Calculations on ordered Hf₀.₂₅Zr₀.₂₅Ti₀.₅Si (space group Pm) (+0.75% (010) biaxial strain) with SevenNet-l3i5 (machine-learned potential) yield an average volume per atom of 16.5 Å³ per atom.

With PBEsol, we obtain for MnTe (space group Cmcm) (-2.4% [010] uniaxial strain) a lattice constant a of 3.924 Å, a b-axis lattice constant of 7.213 Å, a unit cell dimension c of 5.848 Å, a mass per unit volume of 7.325 g/cc, a mean distance to the closest neighbouring atom of 2.736 Å and a minimum first-shell distance around Te of 2.736 Å. In the lab, unstrained MnTe (hexagonal, P63/mmc) shows a density of 6 g/cm³ (298 K).

With r2SCAN, we obtain for SnO₂ (space group P6₂22) (remark: without LO-TO splitting) an ω_max(Γ) of 923 cm^-1. As measured, SnO2 (rutile, P42/mnm) has a highest zone-centre phonon of 779.2 cm⁻¹ (powder, Raman).

With PET-OMAD-S (machine-learned potential), we obtain for Al (space group Fm3̄m) (+1% [111] uniaxial strain) a strain energy of 0.542 meV per atom and a uniaxial stress (+ tensile, − compressive) of 1.058 GPa.

Calculations on an isolated sheet of ordered Hf₀.₅Zr₀.₅Se₂ (uniaxial strain of +2.4% in the sheet plane, transverse to the shortest primitive vector, no Poisson relaxation) with HSEsol yield a theoretical smallest valence-to-conduction band gap at the same k-point of 1.125 eV.

With PBE, we obtain for NbWAl10 (space group P312) (+1.5% biaxial strain in the (0001) plane) a strain energy of 5.096 meV per atom and an average in-plane stress (tensile positive) of 3.221 GPa.

Calculations on MoReS₂Se₂ (space group Pm) with LDA (remark: doubtful: it includes the strain energy of another functional's geometry) yield an E_f of -0.64 eV atom⁻¹.

With LDA, we obtain for VPt2Se4Te2 (space group P-3m1) a net spin moment of 0.16 Bohr magnetons per atom.

Calculations on Al₃Y (space group Fm3̄m) with PW91 yield a lowest zone-center optical phonon frequency (negative if imaginary) of 140.7 cm^-1.

Calculations on Ga2AlPAs2 (space group Cm) with vdW-DF-cx yield a me* of 0.08 m0.

Calculations on PbSi₇C₄Ge₄ (space group P3m1) with PBEsol yield an average volume per atom of 15.5 Å³ per atom.

Calculations on MoW₂Si₆ (space group C222) (-0.75% (001) biaxial strain) with PBEsol yield a lowest zone-center optical phonon frequency (negative if imaginary) of 156.5 cm^-1.

Calculations on ordered Ge₀.₅Si₀.₅O₂ (space group Cmmm) (under +1.5% shear between [001] and [010]) with LDA (remark: without LO-TO splitting) yield an ω_max(Γ) of 894 cm^-1.

Calculations on CuPt-ordered In₀.₅Ga₀.₅Sb (-2% (0001) biaxial strain) with PBEsol yield a strain energy of 8.158 meV per atom and an average in-plane stress (tensile positive) of -2.087 GPa.

With AM05, we obtain for delta-Al₃Pd₂ an average volume per atom of 15.8 Å³ per atom.

With PBE, we obtain for zincblende BiGa (-2% (110) biaxial strain) a lowest zone-center optical phonon frequency (negative if imaginary) of 172.6 cm^-1.

Calculations on CuYLaO₄ (space group Aem2) (-2.4% (010) biaxial strain) with PBE yield a lattice constant a of 5.475 Å, a b-axis lattice constant of 5.374 Å, a unit cell dimension c of 12.35 Å, a mass per unit volume of 6.497 g/cc, a mean distance to the closest neighbouring atom of 2.080 Å and a minimum first-shell distance around La of 2.214 Å.

Calculations on cubic BiLi₃ with PET-OMat-S (machine-learned potential) yield a lowest zone-center optical phonon frequency (negative if imaginary) of 151.0 cm^-1.

With GW (G0W0 from PBE), we obtain for ordered In₀.₂₅Ga₀.₅Sc₀.₂₅N (space group P3m1) a theoretical energy gap of 1.97 eV.

Calculations on Al₂Sc₂C₂Ge (space group R3m) with PBEsol yield a mean density of states in a window of roughly ±0.2 eV centred on EF of 0.531 states/eV per atom.

Calculations on SnGe3TeSe3 (space group Pm) (+0.8% biaxial strain in the (001) plane) with LDA yield an average volume per atom of 24.3 Å³ per atom.

With PET-OMat-S (machine-learned potential), we obtain for AgF (space group Pm-3m) (-1% biaxial strain in the (001) plane) a strain energy of 1.032 meV per atom and an average in-plane stress (tensile positive) of -1.146 GPa.

Calculations on spinel Mg₂SiO₄ with mBJ yield a theoretical energy gap of 6.92 eV. Experiment gives Mg2SiO4 (forsterite, Pnma) a band gap of 8.7 eV (300 K, normal-incidence specular reflectance).

With r2SCAN, we obtain for ordered W₀.₅Mo₀.₅O₃ (space group Imma) (+1% (100) biaxial strain) a strain energy of 2.969 meV per atom and an average in-plane stress (tensile positive) of 3.689 GPa.

Calculations on FeInPI (space group P4mm) with SCAN yield a mean density of states in a window of roughly ±0.2 eV centred on EF of 0.630 states/eV per atom, a mean Fermi velocity ⟨vF⟩ of 4.277 10⁵ m/s, a spin polarization near the Fermi level of -43.75 % and a largest local magnetic moment (spin contribution) of 2.321 Bohr magnetons.

Calculations on In₂CuO₄ (space group Fd3̄m) with PBE yield a mass per unit volume of 6.420 g/cc, a mean distance to the closest neighbouring atom of 2.095 Å, a lattice constant a of 9.041 Å and an average nearest-neighbor distance at the 4-coordinate Cu site of 2.050 Å.

Calculations on BiCd₂Cl (space group R3m) with PW91 (remark: doubtful) yield a mean Fermi velocity ⟨vF⟩ of 3.405 10⁵ m/s.

Calculations on ordered In₀.₅Al₀.₅ (space group Cmmm) with LDA yield a mean density of states in a window of roughly ±0.2 eV centred on EF of 0.406 states/eV per atom and a mean Fermi velocity ⟨vF⟩ of 14.54 10⁵ m/s.

With GFN1-xTB (tight binding), we obtain for ordered WS₁.₅Se₀.₅ (space group Pmm2) (+2% [001] uniaxial strain, lateral dimensions fixed) a lowest zone-center optical phonon frequency (negative if imaginary) of 21.86 cm^-1.

Calculations on CoRh (space group P6̄m2) (+1.5% (112̄0) biaxial strain) with PBEsol yield a strain perpendicular to the (112̄0) plane of -0.927 %.

With PBE, we obtain for CuAgS (space group Cmcm) (-1.2% (010) biaxial strain) (remark: doubtful: the gap is so narrow that the bands may be crossed or inverted) a theoretical energy gap of 0.13 eV. In experiments on unstrained CuAgS (room-temperature orthorhombic (beta), Cmc21), the band gap is 1.25 eV (powder, 300 K, diffuse reflectance).

Calculations on a sheet of CdF2 with PBE yield a mean distance to the closest neighbouring atom of 2.277 Å, an out-of-plane distance between the outermost atoms of 2.002 Å, a lattice constant a of 3.542 Å and an average nearest-neighbor distance at the 3-coordinate F site of 2.277 Å.